At the PBEsol level, MgY (R-3m) shows an elastic tensor component C33 of 96.75 GPa, an elastic tensor component C44 of 17.95 GPa, a maximum phonon frequency at Γ (simulation cell) of 229.4 cm⁻¹, a Poisson's ratio ν_H in the Hill approximation of 0.287, a longitudinal sound velocity v_l (polycrystalline) of 4.505 km s⁻¹ and a transverse sound velocity v_t of the polycrystalline aggregate of 2.463 km s⁻¹.
According to Stillinger-Weber (force field), ZnHg2Te3 (P3m1) has a volume per atom of 31.8 A^3/atom.
According to PBE, wurtzite BP (remark: doubtful: it includes the strain energy of another functional's geometry) has an energy difference ΔE with respect to the zincblende phase of 12.08 meV per atom.
At the HSE06@PBE level, CsAu (Pm-3m) shows a computed E_gap of 0.99 eV. In experiments on it, the optical gap is 2.6 eV (CsCl type, 298 K).
At the PBE level, TaTiGe2 (R-3m) shows a N(E) within ~0.2 eV of E_F of 0.614 states/eV per atom, an average band velocity magnitude at E_F of 4.003 10⁵ m/s, a Voigt–Reuss–Hill shear modulus of 51.45 GPa, a Young's modulus (Voigt–Reuss–Hill average) of 136.2 GPa, an elastic tensor component C11 of 196.1 GPa and an elastic tensor component C12 of 76.09 GPa.
According to PBEsol, Ti2Pt2GeSi (P-4m2) (+4.5% shear strain between [001] and [110]) has a mean nearest-neighbour distance of 2.518 Å, a minimum first-shell coordination distance d_min of Ti of 2.507 Å and a longest Ti bond length in the first coordination shell of 2.594 Å.
According to HSEsol, SnMgO3 (R-3) (at the lattice parameters of MgTiO3) has a computed E_gap of 5.14 eV. Experimentally, SnMgO3 (phase not stated) has an optical gap of 3.38 eV (film, direct allowed, spray-deposited from 1:1 Mg:Sn solution, annealed at 500 C, Tauc plot).
At the PET-OMAD-S (machine-learned potential) level, kotulskite (PdTe) (P63/mmc) shows a volume per atom of 21.1 A^3/atom. Measurements on it find a volume of 21.17 Å³/atom (diffraction).